{"formula": "Ba2LaTaO6", "sg": "R-3, rhombohedral", "case": "biaxially strained by -0.5% in the (11-20) plane", "xc": "HSE", "remark": "doubtful: the cells may differ in a second way, such as a distortion that only some of them made, so their differences needn't come from the stated change", "calculated bandgap [eV]": 5.11}
{"formula": "C16H8Br2N2O2", "sg": "P21/c, monoclinic", "measured": "volume 11.51 Å³/atom (298 K, diffraction)", "xc": "HSE06+D3", "atomic volume [Å³/atom]": 11.6}
{"formula": "Hf2MnNi2", "sg": "Immm, orthorhombic", "xc": "BEEF-vdW", "atomic volume [Å³/atom]": 15.8}
{"formula": "MnFeIn", "sg": "Pnma, orthorhombic", "xc": "GGA-PBEsol", "lowest ω_opt(Γ) (< 0 if imaginary) [cm⁻¹]": 53.76}
{"formula": "SrAgIn", "sg": "P-62m, hexagonal", "xc": "GGA-PBEsol", "remark": "without LO-TO splitting", "highest phonon wavenumber at q = 0 (without LO–TO splitting) [cm⁻¹]": 139}
{"formula": "Na2GaH5", "sg": "P4/mmm, tetragonal", "xc": "HSE", "calculated min. direct gap [eV]": 1.691, "hole eff. mass (directional harmonic avg.) [mₑ]": 0.731}
{"formula": "L10 CoPt", "sg": "P4/mmm", "case": "-0.75% biaxial strain in the (001) plane", "xc": "MEAM (force field)", "strain energy [meV per atom]": 1.506, "mean biaxial stress (tension positive) [GPa]": -2.411}
{"formula": "In3VO7", "sg": "R3m", "case": "-2% biaxial strain in the (0001) plane", "xc": "HSE", "length of lattice vector a [Å]": 8.493, "c lattice constant [Å]": 7.686, "volumetric mass density [g cm⁻³]": 5.264, "average nearest-neighbour interatomic distance [Å]": 1.882, "shortest center-to-vertex distance in the In coordination polyhedron [Å]": 2.037, "distance from indium to the furthest atom in its first coordination sphere [Å]": 2.281}
{"formula": "ordered HgSe0.125Te0.875", "sg": "Pmm2, orthorhombic", "xc": "MACE-MPA-0 (machine-learned potential)", "B_0 [GPa]": 37}
{"formula": "RhAgCuAl5", "sg": "P3m1", "xc": "LDA", "near-Fermi-level density of states (DOS, window half-width ≈ 0.2 eV) [states/eV per atom]": 0.340}
{"formula": "Fe5In", "sg": "Cmmm, orthorhombic", "xc": "vdW-DF-cx", "near-Fermi-level density of states (DOS, window half-width ≈ 0.2 eV) [states/eV per atom]": 0.862, "spin polarization near E_F [%]": -32.94, "largest on-site spin moment [μB]": 2.447}
{"formula": "HfZrNiCo", "sg": "F-43m, cubic", "xc": "GGA-PBEsol", "near-Fermi-level density of states (DOS, window half-width ≈ 0.2 eV) [states/eV per atom]": 1.001, "mean Fermi speed [10⁵ m/s]": 3.692, "VRH shear modulus G [GPa]": 42.57, "polycrystalline Young's modulus (Hill) [GPa]": 117.7, "elastic constant C11 [GPa]": 221.0, "elastic constant C12 [GPa]": 138.1}
{"formula": "Cs2Sr2PAs", "sg": "P4mm, tetragonal", "xc": "HSE", "atomic volume [Å³/atom]": 40.4}
{"formula": "Cd2SnZn2Te5", "sg": "Cm, monoclinic", "case": "Cm site ordering, fraction of unlike pairs = 53%", "xc": "DSH", "calculated bandgap [eV]": 1.32}
{"formula": "Cs2GeCl3Br", "sg": "I4mm, tetragonal", "xc": "r²SCAN", "m_e* [mₑ]": 0.27}
{"formula": "HfS5", "sg": "Cmcm, orthorhombic", "xc": "LDA", "calculated bandgap [eV]": 0.00}
{"formula": "Al3B3Sb4As2", "sg": "P3m1, trigonal", "case": "biaxially strained by -2.4% in the (0001) plane", "xc": "PET-OMAD-S (machine-learned potential)", "strain energy [meV per atom]": 10.22, "mean biaxial stress (tension positive) [GPa]": -3.245}
{"formula": "MnMoO4", "sg": "C2/c, monoclinic", "case": "at the lattice parameters of CuMoO4", "xc": "HSE", "calculated bandgap [eV]": 1.60}
{"formula": "FePd6Ru", "sg": "P4/mmm, tetragonal", "xc": "GGA-PBEsol", "remark": "doubtful", "near-Fermi-level density of states (DOS, window half-width ≈ 0.2 eV) [states/eV per atom]": 1.121, "spin polarization near E_F [%]": -21.80, "largest on-site spin moment [μB]": 3.332}
{"formula": "NbBi6O12", "sg": "R-3, rhombohedral", "xc": "r²SCAN", "E_f [eV/atom]": -1.58}
{"formula": "FeCo3Ag", "sg": "Cmcm, orthorhombic", "xc": "HISS", "calculated bandgap [eV]": 0.00}
{"formula": "Sr6ZnGa", "sg": "Cmmm, orthorhombic", "xc": "optB86b-vdW", "near-Fermi-level density of states (DOS, window half-width ≈ 0.2 eV) [states/eV per atom]": 0.826}
{"formula": "Sr2Ca2SiGe", "sg": "Imma, orthorhombic", "case": "+3% (001) biaxial strain, out-of-plane dimension fixed", "xc": "GGA-PBEsol", "hole eff. mass (directional harmonic avg.) [mₑ]": 0.376, "strain energy [meV per atom]": 10.86, "mean biaxial stress (tension positive) [GPa]": 1.852}
{"formula": "C6H10N4O", "sg": "P-1, triclinic", "xc": "HSE06+D3", "remark": "doubtful", "hole eff. mass (directional harmonic avg.) [mₑ]": 5.252}
{"formula": "MgRuGa", "sg": "Amm2, orthorhombic", "xc": "PET-MAD-S 1.6 (machine-learned potential)", "atomic volume [Å³/atom]": 14.7}
{"formula": "SrMgGa4", "sg": "P-6m2", "xc": "GGA-PBEsol", "near-Fermi-level density of states (DOS, window half-width ≈ 0.2 eV) [states/eV per atom]": 0.271}
{"formula": "FePt4Zn", "sg": "P4/mmm, tetragonal", "case": "biaxially strained by -3% in the (001) plane", "xc": "LDA", "atomic volume [Å³/atom]": 13.4}
{"formula": "NbCo2Fe", "sg": "P4/mmm, tetragonal", "xc": "GGA-PBEsol", "remark": "not the ground state", "volumetric mass density [g cm⁻³]": 8.996, "average nearest-neighbour interatomic distance [Å]": 2.463, "length of lattice vector a [Å]": 2.790, "c lattice constant [Å]": 6.321, "average nearest-neighbor distance at the 14-coordinate Co site [Å]": 2.697}
{"formula": "Sr2Zn3Al5", "sg": "P-4m2, tetragonal", "case": "biaxially strained by -1.5% in the (110) plane", "xc": "r²SCAN", "atomic volume [Å³/atom]": 20.6}
{"formula": "Ba3Bi2O7", "sg": "I4/mmm", "case": "+1% biaxial strain in the (001) plane", "xc": "GGA-PBEsol", "near-Fermi-level density of states (DOS, window half-width ≈ 0.4 eV) [states/eV per atom]": 0.144, "strain energy [meV per atom]": 1.935, "mean biaxial stress (tension positive) [GPa]": 1.896}
{"formula": "Zr4S2Se5Te", "sg": "P3m1, trigonal", "case": "biaxially strained by -1.5% in the (0001) plane", "xc": "r2SCAN+D3(BJ)", "near-Fermi-level density of states (DOS, window half-width ≈ 0.4 eV) [states/eV per atom]": 0.178, "strain energy [meV per atom]": 4.826, "mean biaxial stress (tension positive) [GPa]": -1.979}
{"formula": "ZrHf2S", "sg": "Cmcm", "xc": "PET-OMat-S (machine-learned potential)", "VRH shear modulus G [GPa]": 41.35, "polycrystalline Young's modulus (Hill) [GPa]": 111.1, "ν (Hill average)": 0.344, "longitudinal wave speed c_L in a polycrystal [km s⁻¹]": 4.087, "polycrystalline transverse sound velocity [km s⁻¹]": 1.994, "Debye temperature derived from elastic moduli [K]": 249.2}